PBE predicts that Lu3Co6Si2 (Im-3m) has a volume of 14.5 Å³/atom.
PBE predicts that Ta5NbN6 (Cm) (+1% biaxial strain in the (010) plane) has a volume of 11.7 Å³/atom.
PET-MAD-S 1.6 (machine-learned potential) gives ordered InAl₀.₅Ga₀.₅O₃ (R3) a volume of 10.6 Å³/atom.
PBEsol gives CuAu-ordered GaAlN2 (P-4m2) (-2% uniaxial strain along [001]) a volume of 10.9 Å³/atom.
In experiments on Mn2P2O7 (C2/m) at ambient pressure, the volume is 11.45 Å³/atom (diffraction). SevenNet-l3i5 (machine-learned potential) predicts that thortveitite-type Mn2P2O7 (C2/m) (at 3 GPa) has a volume of 11.6 Å³/atom.
PBE gives Na2Re2AsP (P4mm) (+3% biaxial strain in the (001) plane) a volume of 19.5 Å³/atom.
Experimentally, Ti (P63/mmc) has a volume of 17.66 Å³/atom (diffraction). r2SCAN predicts that fcc titanium has a volume of 17.4 Å³/atom.
MACE-MPA-0 (machine-learned potential) gives LaBiAl₂O₆ (P4/nbm) a volume of 11.2 Å³/atom.